At the DFT-HSE06 level, the I(Se) defect in B3 BeSe (with 3.7% iodine) shows a theoretical largest spacing between adjacent energy levels near the Fermi level of 3.427 eV and a theoretical E_LUMO − E_HOMO of 0.000 eV. Measurements on undoped BeSe (F-43m) find a band gap of 4.2 eV. According to DFT-r2SCAN, the As(Ga) defect in α-GaN (1 out of 18) has a theoretical largest spacing between adjacent energy levels near the Fermi level of 1.294 eV and a theoretical E_LUMO − E_HOMO of 1.294 eV. Experiment gives undoped GaN (hexagonal, P63mc) a band gap of 3.45 eV. According to DFT-HSE06, Y3MnAlPS6 (space group P1) (far pair) (remark: not the ground state) has a theoretical largest spacing between adjacent energy levels near the Fermi level of 0.771 eV, a theoretical E_LUMO − E_HOMO of 0.771 eV, a M_tot per cell of 8 μB, a max. atomic spin moment m_s of 4.088 μB and an energy of the pair relative to the two isolated defects of -0.136 eV. At the DFT-PBEsol level, Ir substituting for Ga in chalcopyrite CuGaSe2 (space group I-42d) (1 in 8) shows a theoretical largest spacing between adjacent energy levels near the Fermi level of 0.229 eV and a theoretical E_LUMO − E_HOMO of 0.000 eV. Experimentally, undoped CuGaSe2 (I-42d) has a band gap of 1.6 eV. At the GW (G₀W₀@r2SCAN) level, monoclinic CsH6AsC2Se2 (space group C2/c, no. 15) shows a theoretical largest spacing between adjacent energy levels near the Fermi level of 4.739 eV and a theoretical E_LUMO − E_HOMO of 4.739 eV. According to DFT-r2SCAN, the Va(O)^{0} defect (site 1 of 3) in orthorhombic SnAl2O4 (space group Ama2, no. 40) (supercell of 42 atoms) has a theoretical largest spacing between adjacent energy levels near the Fermi level of 2.844 eV and a theoretical E_LUMO − E_HOMO of 2.844 eV. According to DFT-r2SCAN, a neutral Co interstitial in 4H-SiC (space group P63mc) (72-atom cell) has a theoretical largest spacing between adjacent energy levels near the Fermi level of 0.854 eV and a theoretical E_LUMO − E_HOMO of 0.000 eV. Experiment gives undoped SiC (4H, P63mc) a band gap of 3.26 eV (below 5 K). According to BLYP, MgZn3O4 (space group Pmc21) has a theoretical largest spacing between adjacent energy levels near the Fermi level of 1.616 eV and a theoretical E_LUMO − E_HOMO of 1.616 eV. Measurements on MgZn3O4 (alloy, P63mc) find a band gap of 3.83 eV (film, optical absorption). According to DFT-HSE06, triclinic BaAg2SiSTe3 (space group P1, no. 1) has a theoretical largest spacing between adjacent energy levels near the Fermi level of 1.175 eV and a theoretical E_LUMO − E_HOMO of 1.175 eV. According to DD-RSH-CAM, CsHg2InTe4 (space group I222) has a theoretical largest spacing between adjacent energy levels near the Fermi level of 2.518 eV and a theoretical E_LUMO − E_HOMO of 2.518 eV. At the DFT-HSE06 level, the Va(O)^{0} defect (3-fold site) in orthorhombic LuAlO3 (space group Imma, no. 74) (supercell of 40 atoms) shows a theoretical largest spacing between adjacent energy levels near the Fermi level of 3.303 eV and a theoretical E_LUMO − E_HOMO of 2.873 eV. According to HSEsol, Al substituting for In in InGa3BP5 (space group R3m) (1 in 7) has a theoretical largest spacing between adjacent energy levels near the Fermi level of 1.026 eV and a theoretical E_LUMO − E_HOMO of 1.026 eV. According to DFT-HSE06, the Si(Mg) defect in NiAs-type MgTe (space group P6_3/mmc, no. 194) (with 4.17% silicon) has a theoretical largest spacing between adjacent energy levels near the Fermi level of 1.479 eV and a theoretical E_LUMO − E_HOMO of 1.479 eV. Measurements on undoped MgTe (phase not stated) find a band gap of 3.5 eV (approximate value). According to DD-RSH-CAM, the Kr(i)^{0} defect in hexagonal RbBrCl2 (space group P6_3/mmc, no. 194) (supercell of 32 atoms) has a theoretical largest spacing between adjacent energy levels near the Fermi level of 6.059 eV and a theoretical E_LUMO − E_HOMO of 6.059 eV. According to DFT-HSE06, orthorhombic Cu2HgSiS4 (space group Pmn2_1, no. 31) has a theoretical largest spacing between adjacent energy levels near the Fermi level of 1.667 eV and a theoretical E_LUMO − E_HOMO of 1.667 eV. At the DFT-HSE06 level, triclinic SbAuF6 (space group P-1, no. 2) shows a theoretical largest spacing between adjacent energy levels near the Fermi level of 2.890 eV and a theoretical E_LUMO − E_HOMO of 2.890 eV. According to DD-RSH-CAM, the Na(Sn) defect in scrutinyite-type SnO2 (1 out of 8) (remark: doubtful) has a theoretical largest spacing between adjacent energy levels near the Fermi level of 1.385 eV. In experiments on SnO2 (Pbcn), the band gap is 3.74 eV (film, optical transmission). At the DFT-HSE06 level, orthorhombic Cd3Se2Te (space group Fdd2, no. 43) shows a theoretical largest spacing between adjacent energy levels near the Fermi level of 1.415 eV and a theoretical E_LUMO − E_HOMO of 1.415 eV. At the DFT-HSE06 level, a vanadium dopant on a titanium site (site 3 of 3) in monoclinic PbTi3O7 (space group P2_1/m, no. 11) (1 out of 12) shows a theoretical largest spacing between adjacent energy levels near the Fermi level of 3.306 eV, a theoretical E_LUMO − E_HOMO of 3.306 eV and a M_tot per cell of 1 μB. At the HSE03 level, the Ge(Cd) defect in orthorhombic Cd2SnO4 (with 25% germanium) shows a theoretical largest spacing between adjacent energy levels near the Fermi level of 1.384 eV and a theoretical E_LUMO − E_HOMO of 1.384 eV. According to rVV10, trigonal W3MoS7Te (space group P3m1, no. 156) has a theoretical largest spacing between adjacent energy levels near the Fermi level of 0.245 eV and a theoretical E_LUMO − E_HOMO of 0.245 eV. At the DFT-HSE06 level, rhombohedral CsHSe (space group R3m, no. 160) shows a theoretical largest spacing between adjacent energy levels near the Fermi level of 3.659 eV and a theoretical E_LUMO − E_HOMO of 3.659 eV. At the DFT-HSE06 level, In3GaAs4 (space group R3m) shows a theoretical largest spacing between adjacent energy levels near the Fermi level of 0.329 eV and a theoretical E_LUMO − E_HOMO of 0.329 eV. As measured, In3GaAs4 (alloy, F-43m) has a band gap of 0.57 eV (13 K, photoluminescence). According to DFT-HSE06, hexagonal Ca3As2P (space group P-62m, no. 189) has a theoretical largest spacing between adjacent energy levels near the Fermi level of 0.531 eV and a theoretical E_LUMO − E_HOMO of 0.531 eV. According to DD-RSH-CAM, the Sb(S) defect (site 3 of 3) in monoclinic Ag2SiS3 (space group P2_1/c, no. 14) (1 out of 12) (remark: doubtful) has a theoretical largest spacing between adjacent energy levels near the Fermi level of 1.233 eV. At the DFT (LDA) level, monoclinic Ga7AlP7As (space group Cm, no. 8) shows a theoretical largest spacing between adjacent energy levels near the Fermi level of 1.369 eV and a theoretical E_LUMO − E_HOMO of 1.369 eV. According to DFT-r2SCAN, As substituting for O (next to 1 Ge) in Bi2Ge3O9 (space group P63/m) (1 in 18) (remark: doubtful) has a theoretical largest spacing between adjacent energy levels near the Fermi level of 1.532 eV. According to HSE06+D3(BJ), Te substituting for I (site 2 of 5) in CdI2 (space group P-3m1) (1 in 30) has a theoretical largest spacing between adjacent energy levels near the Fermi level of 1.692 eV, a theoretical E_LUMO − E_HOMO of 0.869 eV, a M_tot per cell of 1 μB and a max. atomic spin moment m_s of 0.506 μB. Measurements on undoped CdI2 (phase not stated) find a band gap of 3.5 eV. At the DFT-r2SCAN level, P substituting for N (2-fold site) in AgC2N2H4S (space group P-1) (1 in 12) (remark: doubtful: the cell isn't fully relaxed) shows a theoretical largest spacing between adjacent energy levels near the Fermi level of 2.613 eV and a theoretical E_LUMO − E_HOMO of 2.613 eV. According to HSE12, the Sb(Hg) defect in triclinic Mg2CdHgSe4 (space group P1, no. 1) (1 out of 4) (remark: doubtful) has a theoretical largest spacing between adjacent energy levels near the Fermi level of 1.427 eV. At the DFT-PBEsol level, the Se(Te) defect (next to 2 Mg and 2 Zn) in orthorhombic MgCdZnTe3 (space group Imm2, no. 44) (1 out of 15) shows a theoretical largest spacing between adjacent energy levels near the Fermi level of 1.185 eV and a theoretical E_LUMO − E_HOMO of 1.185 eV. According to rSCAN, the Sn(Si) defect in orthorhombic CuSiO3 (space group Pmma, no. 51) (with 25% tin) (remark: not the ground state) has a theoretical largest spacing between adjacent energy levels near the Fermi level of 1.063 eV and a theoretical E_LUMO − E_HOMO of 1.063 eV. In experiments on undoped CuSiO3 (dehydrated dioptase, R-3), the band gap is 3.52 eV (powder, 300 K, UV-VIS reflectance).